Calculated properties

α-molybdenum disilicide in I4/mmm, No. 139 | vdW-DF3-opt2 | volume: 13.5 Å3/atom; vs expt.: volume 13.42 Å³/atom (diffraction)
rock-salt europium monosulfide in Fm-3m, No. 225 | GGA-PBE | volume: 24.9 Å3/atom; vs expt.: volume 26.58 Å³/atom (diffraction)
CsOH in Cmc21 | optB86b-vdW | volume: 18.1 Å3/atom
Ca5(PO4)3F (calcium fluoride phosphate) in P63/m, No. 176 | GGA-PBEsol | volume: 12.3 Å3/atom; vs expt.: volume 12.52 Å³/atom (diffraction)